Simulation summary

We ran r2SCAN+rVV10 on Tb6FeBi2 (P-62m) and found that its Tb–Fe nearest-neighbor distance is 2.86 Å and its Tb–Bi nearest-neighbor distance is 3.27 Å.
When hexagonal La₂Ru₁₂As₇ (P6̄, no. 174) is calculated with DFT-r2SCAN, the Ru–As nearest-neighbor distance is 2.31 Å and the La–As nearest-neighbor distance is 3.08 Å.
When trigonal KPbBiBr₆ (P3̄1c, no. 163) is calculated with r2SCAN+rVV10, the mean Bader charge on potassium atoms is 0.86 e, the mean Bader charge on lead atoms is 1.21 e, the mean Bader charge on bismuth atoms is 1.54 e and the mean Bader charge on bromine atoms is -0.60 e.
When monoclinic RhCu₄Zn (C2/m, no. 12) is calculated with DFT-r2SCAN, the main component V_zz of the EFG tensor at Rh is -0.88 ×10²¹ V/m², the EFG asymmetry (Rh) is 0.87, the main component V_zz of the EFG tensor at Zn is -4.36 ×10²¹ V/m², the EFG asymmetry (Zn) is 0.14, the unsigned quadrupole coupling constant (QCC) of Zn is 12.8 MHz and the highest nuclear quadrupole resonance frequency of zinc is 3.84 MHz.
When monoclinic BaPt₃P₂ (C2/m, no. 12) is calculated with DFT-r2SCAN, the atomic volume is 20 A^3/atom.
We ran DFT-r2SCAN on orthorhombic Cu₂GaS₃ (Imm2, no. 44) and found that its shear elastic modulus is 32.1 GPa, its elastic modulus is 85.6 GPa, its ν is 0.33, its crystallographic density D_x is 4.46 g/cm³, its hydrostatic bulk modulus is 85.8 GPa and its elastic anisotropy index Aᵁ is 1.0.
We ran DFT-r2SCAN on hexagonal HfZrCSb (P6₃mc, no. 186) and found that its absorption cross section per unit volume of a small sphere in water from 400 to 700 nm is 17 μm²/μm³ and its absorption cross section per unit volume of a small sphere in water from 700 to 1350 nm is 5.5 μm²/μm³.
When tetragonal YIrPO (P4/nmm, no. 129) is calculated with DFT-r2SCAN, the E_f is -2.2 eV atom⁻¹.
When tetragonal GdBiCu₂O₂S₂ (P4mm, no. 99) is calculated with DFT-HSE06, the calculated E_g is 1.7 eV.
When FeO(OH) (Cmc21) is measured, the formation enthalpy is -549.6 kJ/mol (at 298 K, by acid-solution calorimetry). We ran r2SCAN+U+rVV10 on γ-FeO(OH) (Cmc21) and found that its E_f is -1.5 eV atom⁻¹.
When cubic CsNa₄Cu₃F₁₂ (Im3̄, no. 204) is calculated with DFT-r2SCAN, the spontaneous magnetization is 0.086 T and the spin polarization ratio at the Fermi level is 100 %.
We ran DFT-r2SCAN on tetragonal AgAl₄ (I4/m, no. 87) and found that its width of the hyperbolic region is 0.00 eV and its ⟨ε_2^inter⟩ (800–2500 nm) is 58.
We ran r2SCAN+rVV10 on monoclinic Tl₂ZnBr₃Cl (P2₁/m, no. 11) and found that its average QTAIM atomic volume of Tl is 31.8 Å³, its average QTAIM atomic volume of Zn is 12.8 Å³, its average QTAIM atomic volume of Br is 35.4 Å³ and its average QTAIM atomic volume of Cl is 33.8 Å³.
We ran r2SCAN+rVV10 on orthorhombic RbNa₂Ge₂Br₇ (Imm2, no. 44) and found that its mean Bader charge on rubidium atoms is 0.89 e, its mean Bader charge on sodium atoms is 0.87 e, its mean Bader charge on germanium atoms is 0.99 e and its mean Bader charge on bromine atoms is -0.66 e.
When hexagonal Y₄InN₃ (P6₃/mmc, no. 194) is calculated with DFT-r2SCAN, the B_0 is 118 GPa.
When orthorhombic Sr₂CeS₄ (Pbam, no. 55) is calculated with DFT-HSE06, the calculated smallest valence-to-conduction band separation at the same k-point is 2.39 eV, the calculated band gap with SOC is 2.22 eV and the calculated minimum vertical band gap in the presence of SOC is 2.33 eV.
When triclinic C₁₀H₁₀Br₂N₂O₃ (P1̄, no. 2) is calculated with r2SCAN+rVV10 shifted to the HSE06 gap, the long-wavelength refractive index is 1.75, the high-frequency relative permittivity is 3.05, the refractive index at a wavelength of 589 nm is 1.79, the Δn(λ → ∞) is 0.307, the birefringence at a wavelength of 589 nm is 0.352 and the Abbe number is 25.
When tetragonal Pb₂TiVO₆ (I4mm, no. 107) is calculated with r2SCAN+U, the conduction-band density-of-states effective mass is 9.7 m0, the effective density of states in the conduction band at 300 K is 7.6e+20 cm⁻³, the CB1–CB2 separation within the CBM spin channel is 0.00 eV, the m_h is 6.7 m0, the hole density-of-states effective mass is 9.9 m0 and the effective density of states at the valence band edge at 300 K is 7.8e+20 cm⁻³.
In experiments on CaZrF6 (cubic ReO3-type), the bulk modulus is 37 GPa (300 K). We ran DFT-r2SCAN on orthorhombic calcium hexafluorozirconate (CaZrF₆) (Cmme, no. 67) and found that its band gap pressure coefficient is 13.4 meV/GPa, its calculated dE_g/d ln V is -1.31 eV, its calculated change in the smallest direct energy gap per unit volumetric strain is -1.31 eV and its hydrostatic bulk modulus is 97.7 GPa.
We ran DFT-r2SCAN on orthorhombic Fe₂Ga (Pnma, no. 62) and found that its elastic stiffness C11 is 244 GPa, its elastic stiffness C12 is 133 GPa, its elastic stiffness C13 is 59.6 GPa, its elastic stiffness C22 is 152 GPa, its elastic stiffness C23 is 163 GPa and its elastic stiffness C33 is 223 GPa.
When tetragonal La₂MnPt₄Si₃ (P4̄m2, no. 115) is calculated with DFT-r2SCAN, the La 5d PDOS at E_F (states/eV/La atom) is 0.60, the La 4f PDOS at E_F (states/eV/La atom) is 0.068, the Mn 3d PDOS at E_F (states/eV/Mn atom) is 0.34, the Pt 5d PDOS at E_F (states/eV/Pt atom) is 0.26 and the Si 3p PDOS at E_F (states/eV/Si atom) is 0.32.
When tetragonal Mn₂RhS₄ (P4₁22, no. 91) is calculated with r2SCAN shifted to the HSE06 gap, the long-wavelength refractive index is 3.46, the high-frequency relative permittivity is 11.9, the refractive index at a wavelength of 589 nm is 3.74, the Δn(λ → ∞) is 0.109, the birefringence at a wavelength of 589 nm is 0.046 and the direct absorption onset at α = 1 μm⁻¹ is 1.15 eV.
We ran DFT-r2SCAN on monoclinic La₃NiRh (C2/m, no. 12) and found that its ρλ along the worst axis is 26.1 ×10⁻¹⁶ Ω m².
We ran DFT-r2SCAN on cubic Rh₂CuAl (Fm3̄m, no. 225) and found that its absorption cross section per unit volume of a small sphere in water from 400 to 700 nm is 17 μm²/μm³ and its absorption cross section per unit volume of a small sphere in water from 700 to 1350 nm is 6.2 μm²/μm³.
In experiments on GdScO3 (Pnma), the refractive index is 2.17 (film, ellipsometry at 400 nm). When orthorhombic gadolinium scandate (GdScO₃) (Imma, no. 74) is calculated with r2SCAN shifted to the HSE06 gap, the n (E ∥ a, λ = 589 nm) is 2.08, the index of refraction along b at a wavelength of 589 nm is 2.07 and the refractive index for 589 nm light polarised parallel to the c-axis is 2.13.
When cubic PdTi₂S₄ (Fd3̄m, no. 227) is calculated with DFT-r2SCAN (remark: metallic, and in good metals electrons carry most of the heat), the bulk modulus divided by modulus of rigidity is 3.58, the P-wave velocity V_P is 5.87 km/s, the transverse sound velocity is 2.65 km/s, the mean acoustic wave velocity is 2.99 km/s, the Debye temperature T_D is 337 K and the minimum lattice thermal conductivity κ_min is 0.89 W m-1 K-1.
We ran DFT-r2SCAN on rhombohedral Ti₃IrSe₆ (R3̄, no. 148) and found that its mean Bader charge on titanium atoms is 1.60 e, its mean Bader charge on iridium atoms is 0.17 e and its mean Bader charge on selenium atoms is -0.83 e.
We ran r2SCAN shifted to the HSE06 gap on orthorhombic lanthanum silver oxysulfide (LaAgOS) (Pcca, no. 54) and found that its direct absorption onset at α = 1 μm⁻¹ is 3.52 eV, its calculated absorption threshold measured from the band-gap energy is 0.14 eV, its direct absorption onset at α = 10 μm⁻¹ is 3.76 eV, its absorption coefficient at 589 nm from direct transitions is 0.00 per μm and its photovoltaic efficiency limit of a 0.5 μm film from direct optical transitions is 1.2 %.
When orthorhombic Bi₃FeO₆ (Cmc2₁, no. 36) is calculated with r2SCAN+U shifted to the HSE06 gap, the n (E ∥ a, λ = 589 nm) is 2.47, the index of refraction along b at a wavelength of 589 nm is 2.42 and the refractive index for 589 nm light polarised parallel to the c-axis is 2.51.
When tetragonal CrNb₂O₆ (P4₂/mnm, no. 136) is calculated with r2SCAN+U, the electron effective mass in the ab plane is 1.3 m0 and the electron effective mass along the c axis is 13 m0.
We ran DFT-r2SCAN on tetragonal CaNi₄In₂ (I4/mcm, no. 140) and found that its electronic DOS at the Fermi energy is 0.70 per eV per atom.
We ran GW (G0W0@r2SCAN) on breyite (CaSiO3) (P-1) and found that its calculated E_g is 8.0 eV.